A (11-20)-oriented surface of Co4PtNi (space group P6/mmm, hexagonal) (4.0 Å slab) was studied in HSE06 hybrid DFT (remark: doubtful: the cells may be in different spin or electronic states, so their differences needn't come from the stated change), where its work function equals 4.48 eV.
A neutral Ag vacancy (site 1 of 2) in LiAg3I4 (space group I-42m) (32-atom cell, from the pure elements) was studied in HSE06 hybrid DFT (remark: doubtful: it includes the strain energy of another functional's geometry), where its formation energy equals 1.72 eV.
Within DFT (PBEsol), CaV2Ga4 (space group I4/mmm) is found to have a density of states within about 0.2 eV of the Fermi level of 0.719 states/eV per atom, a shear modulus (Hill average) of 75.54 GPa, a Young's modulus (Hill average) of 184.8 GPa, an elastic constant C11 of 185.4 GPa, an elastic constant C12 of 87.50 GPa and an elastic constant C13 of 63.47 GPa.
Within r2SCAN+rVV10, a neutral vacant Ni site (VNi) (12-fold site) in Ni5Si2 (space group Cccm, orthorhombic) (Si-rich case, periodic cell with 28 atoms) is found to have a formation energy of 0.63 eV.
A (110)-oriented surface of Ca3AgIn2 (space group P4/mmm, tetragonal) (7.8 Å slab) was studied in r2SCAN meta-GGA, where its work function equals 3.31 eV.
Nb at the Ti position (NbTi) (site 2 of 2) in Ti4GaC2As (space group P-6m2, hexagonal) (1 in every 16 substituted) was studied in DFT (PBEsol), where its substitution energy equals 0.26 eV.
Within evGW0@r2SCAN, Se at the Ta position (SeTa) in Ba3SrTa2O9 (space group P-3m1, trigonal) (1 in every 4 substituted) is found to have a theoretical widest gap near the Fermi level of 2.365 eV and a theoretical gap between filled and empty levels of 1.643 eV.
Within OFR2, a neutral Cu-on-Sb antisite defect (CuSb) in Cu3SbTe4 (space group I-42m, tetragonal) (40-atom supercell) is found to have a density of states within about 0.4 eV of the Fermi level of 0.487 states/eV per atom.
Within MS-PBEl, a neutral vacant In site (VIn) in RhPdCuIn (space group F-43m, cubic) (32 atoms per supercell, pure elements as reference) (remark: doubtful: it includes the strain energy of another functional's geometry) is found to have a formation energy of 3.68 eV.
Within SevenNet-0 (machine-learned potential), a (010)-oriented surface of TiNiCu2 (space group P2_1/m, monoclinic) (5.6 Å slab) is found to have a surface energy of 1.47 J/m2.
Within DFT (PBEsol), RhPt3 (space group P4/mmm, tetragonal) is found to have a volume of 14.7 Å³/atom.
A 2D form of HfZrTaS6 (space group P312, trigonal) (2-layer) was studied in HSE06+D3(BJ), where its work function equals 5.23 eV.
Pt3Ni5 (space group Cmmm, orthorhombic) was studied in MACE-MPA-0 (machine-learned potential), where its bulk modulus equals 217 GPa.
Ga at the Zn position (GaZn) in La3Pd4Zn4 (space group C2/m, monoclinic) (1 in every 12 substituted) was studied in PET-OMat-S (machine-learned potential), where its substitution energy equals -0.35 eV.
Within DFT (PBEsol), Sn substituting for Al (4-fold site) in BaPt2Al2 (space group Cmme) (1 in 12) is found to have a substitution energy of 0.22 eV.
ScZr2InN (space group P4/mmm, tetragonal) was studied in HSE06 hybrid DFT, where its density of states within about 0.4 eV of the Fermi level equals 0.515 states/eV per atom.
Within HSE06 hybrid DFT, a (11-20)-oriented surface of SrAg2Zn (space group R3m, rhombohedral) (4.5 Å slab) is found to have a theoretical band gap of 0.00 eV.
Within HSE06 hybrid DFT, Ca3PbAg4Bi4 (space group Cm) (remark: doubtful: it includes the strain energy of another functional's geometry) is found to have a formation energy of -0.46 eV/atom.
Within rev-vdW-DF2, TiHfZrTaSe8 (space group Cm, monoclinic) is found to have a density of states within about 0.4 eV of the Fermi level of 0.370 states/eV per atom and an energy of mixing from TiHf2TaSe8 and TiZr2TaSe8 in the C2/m structure of -0.239 meV/atom.
Within DFT (PBEsol), ordered Sr1.75Ca0.25Ni (space group P1, triclinic) is found to have a formation energy of -0.03 eV/atom.
A (100)-oriented surface of V3Ru5 (space group Pbam, orthorhombic) (13.0 Å slab) was studied in r2SCAN+SOC, where its surface energy equals 3.19 J/m2.
I at the Se position (ISe) (site 1 of 2) in Zr6C2NSe3 (space group C2/m, monoclinic) (1 in every 9 substituted) was studied in DFT-LDA (remark: doubtful: it includes the strain energy of another functional's geometry), where its substitution energy equals 2.08 eV.
Within r2SCAN meta-GGA, MgAg2GeSe4 (space group C2, monoclinic) is found to have a hole mass (harmonic mean over directions) of 0.382 m_e and a median energy of the optical transitions of 4.826 eV.
The (001) surface of RuPd2NiGe2 (space group P42/nmc) (6.4 Å film) was studied in DFT-LDA, where its work function equals 4.96 eV.
Within PBEsol+D3, a (100)-oriented surface of BaMgBiF (space group P4/nmm, tetragonal) (13.9 Å slab) is found to have a theoretical band gap of 1.03 eV. When bulk BaMgBiF (LaOAgS-type (1111) tetragonal, P4/nmm) is measured, the band gap is 0.9 eV (powder, diffuse reflectance).
Within HSE06 hybrid DFT, a neutral Fe interstitial (Fe_i) in Ti3Fe (space group Cmcm, orthorhombic) (24-atom supercell) is found to have a density of states within about 0.4 eV of the Fermi level of 0.665 states/eV per atom.
Si at the In position (SiIn) (site 1 of 2) in CdIn2SnO6 (space group R3, rhombohedral) (1 in every 6 substituted) was studied in DFT-LDA (remark: doubtful: it includes the strain energy of another functional's geometry), where its substitution energy equals -1.61 eV.
Within r2SCAN+SOC, a (100)-oriented surface of Ru3Ga2Al (space group Cmmm, orthorhombic) (4.2 Å slab) is found to have a density of states within about 0.2 eV of the Fermi level of 1.282 states/eV per atom.
Nb10Ge7 (space group P-31m) was studied in MACE-MPA-0 (machine-learned potential), where its volume equals 16.9 Å³/atom.
Mn substituting for Fe (next to 6 Al and 2 Ga) in Fe4GaAl3 (space group Pmmm) (1 in 16) was studied in vdW-DF2, where its density of states within about 0.4 eV of the Fermi level equals 1.098 states/eV per atom, its spin polarisation near the Fermi level equals -45.12 %, its net spin moment of the cell equals 10.26 μB and its largest spin moment on one atom equals 2.195 μB.
Hf2Ni9Al (space group P4/mmm, tetragonal) was studied in DFT (PBEsol), where its density of states within about 0.4 eV of the Fermi level equals 0.715 states/eV per atom.
ordered Hf0.5Zr0.5TiAs (space group Cmcm, orthorhombic) was studied in DFT (PBEsol), where its volume equals 17.0 Å³/atom.